DFT results

At the r²SCAN level, NiCrO4 (Pnma) shows a magnetic moment of 0.3 μB per atom.
At the GGA-PBEsol level, orthorhombic CdSiAs<sub>2</sub> (Aem2, #39) shows a volume of 24 Å³ per atom.
According to GGA-PBE, monoclinic ordered WSe<sub>1.75</sub>S<sub>0.25</sub> (Cm, #8) ((001) plane strained biaxially by -2%) (remark: doubtful) has an electron effective mass of 0.43 electron masses.
At the GGA-PBEsol level, Mo3TlTe3 (P63/m) (-1.5% biaxial strain in the (10-10) plane, other dimensions held) shows a mean distance to the nearest neighbour of 2.828 Å, a shortest distance from Te to its first shell of neighbours of 2.807 Å and a longest distance from Te to its first shell of neighbours of 2.832 Å.
At the GGA-PBE level, orthorhombic Al<sub>3</sub>BN<sub>2</sub>As<sub>2</sub> (Pmm2, #25) shows a volume of 14 Å³ per atom.
At the TPSS level, hexagonal LuGaO<sub>3</sub> (P6<sub>3</sub>/mmc, #194) (remark: doubtful) shows a volume of 12 Å³ per atom.
At the non-SCC DFTB (tight binding) level, low quartz (SiO<sub>2</sub>) ((0001) plane strained biaxially by -0.5%) shows a volume of 12 Å³ per atom. When unstrained SiO2 (P3221) is measured, the volume is 12.55 Å³/atom (diffraction).
According to GGA-PBEsol, InAl5N5Sb (P3m1) (+2% biaxial strain in the (0001) plane, other dimensions held) has a calculated band gap of 0.0 eV.
At the PBE+D3(BJ) level, trigonal TiMoSSe<sub>3</sub> (P3m1, #156) shows a formation energy of -0.9 eV per atom.
At the GGA-PBE level, CaZn3S4 (Amm2) (remark: doubtful) shows a hole mass (harmonic mean over directions) of 0.545 m_e.
At the SevenNet-0 (machine-learned potential) level, Lu<sub>2</sub>Zr<sub>2</sub>O<sub>7</sub> pyrochlore shows a bulk modulus of 174 GPa.
According to PET-MAD-S 1.6 (machine-learned potential), rhombohedral LaAlSe<sub>3</sub> (R-3c, #167) (remark: without LO-TO splitting) has a highest zone-center phonon of 318 cm⁻¹.